r2SCAN predicts that Al2Mo3O12 (P21/c) (on the r2SCAN+rVV10 structure) (remark: of the electrons alone, at long wavelengths) has a RI of 1.78 and a double refraction of 0.0213.

revTPSS predicts that La5Ge3 (P63/mcm) has a formation energy per atom of -0.76 eV atom⁻¹.

PBE0 predicts that KAg2PS4 (I-42m) has a calculated minimum vertical gap between the valence and conduction bands of 3.76 eV.

HSE06+D3 gives KAg11V4O16 (Pbca) a lattice parameter a of 10.435 Å, a lattice parameter b of 16.382 Å and a lattice constant c of 10.561 Å.

HSE06 predicts that rock-salt BaSe (remark: of the electrons alone, at long wavelengths) has a RI of 2.16 and a double refraction of 0.000. When BaSe (Fm-3m) is measured, the refractive index is 2.268 (B1, at 589 nm).

r²SCAN+rVV10 predicts that OsGe2 (C2/m) has an atomic volume of 15.6 Å³/atom.

LAK predicts that corundum-type Cr2O3 has an elastic tensor component C33 of 358 GPa, an elastic tensor component C44 of 152 GPa and an elastic tensor component C66 of 117 GPa. When it is measured, the C33 is 362 GPa (single crystal) and the C44 is 159 GPa (eskolaite, 298 K).

HSE06+D3 gives Cs2HgSn3Se8 (P212121) a formation energy per atom of -0.71 eV atom⁻¹.

AM05 gives GdCd4O(BO3)3 (Cm) a lattice parameter a of 7.920 Å, a lattice parameter b of 15.697 Å, a lattice constant c of 3.526 Å and a crystallographic angle β of 100.15 °.

MS2 predicts that chiolite (Na5Al3F14) has a lattice parameter a of 6.974 Å and a lattice constant c of 10.379 Å. Experimentally, Na5Al3F14 (P4/mnc) has a = 7.01, c = 10.41 Å (chiolite).

BLYP gives UAs2 (P4/nmm) a formation energy per atom of -0.64 eV atom⁻¹. Measurements on it find a formation enthalpy of -251 kJ/mol (298 K).

LDA gives cubic Laves phase ZrZn2 a lattice parameter a of 7.195 Å. Experimentally, it has a = 7.394 Å (MgCu2 type (C15)).

HSE06 predicts that Bi2Hg3S2Cl8 (C2/m) has an atomic volume of 28.0 Å³/atom. Experimentally, Bi2Hg3S2Cl8 (C2/m) has a volume of 26.40 Å³/atom (293 K, diffraction).

PBEsol gives scheelite-type BaMoO4 an elastic tensor component C33 of 84.6 GPa, an elastic tensor component C44 of 27.5 GPa and an elastic tensor component C66 of 33.8 GPa.

LDA gives double perovskite Sr2YNbO6 an atomic volume of 13.5 Å³/atom. Experiment gives Sr2YNbO6 (P21/c) a volume of 14.05 Å³/atom (293 K, diffraction).

optB88-vdW predicts that Lu5Si3 (P63/mcm) has a lattice parameter a of 8.200 Å and a lattice constant c of 6.140 Å. Experiment gives it a = 8.241 Å (Mn5Si3 type).

HSE06 predicts that ZnB12O14(OH)10 (P21/c) has an atomic volume of 9.1 Å³/atom. As measured, it has a volume of 8.94 Å³/atom (296 K, diffraction).

r²SCAN, corrected for spin-orbit coupling gives demicheleite-(I) (BiSI) a formation energy per atom of -0.38 eV atom⁻¹. In the lab, BiSI (Pnma) shows a formation enthalpy of -121.2 kJ/mol (powder, 298 K, EMF with an ionic-liquid electrolyte).

r²SCAN+D3 gives rock-salt YbS a bulk modulus B0 of 71 GPa. Experiment gives it a bulk modulus of 74 GPa.

vdW-DF3-opt2 gives Gd4GaSbS9 (Aea2) (remark: in its own antiferromagnetic order) a magnetization M of 0.00 μ_B/atom.

HSE06+D3 predicts that VOCl (Pmmn) has an atomic volume of 15.9 Å³/atom. Experimentally, it has a volume of 16.44 Å³/atom (diffraction).

RPBE predicts that inverse Heusler Fe2CoSi (F-43m) has a magnetization M of 1.25 μ_B/atom. As measured, it has a saturation moment per atom of 1.3 μB (polycrystal, 1.8 K, SQUID magnetometry).

optB86b-vdW predicts that SmAlO3 perovskite has a bulk modulus B0 of 191 GPa. Experiment gives SmAlO3 (Pnma) a bulk modulus of 198 GPa (orthorhombic perovskite, Brillouin scattering).

r2SCAN gives Mn5Si3-type Zr5Si3 (P63/mcm) a lattice parameter a of 7.997 Å and a lattice constant c of 5.573 Å. Experiment gives it a = 7.89, c = 5.56 Å (D8_8).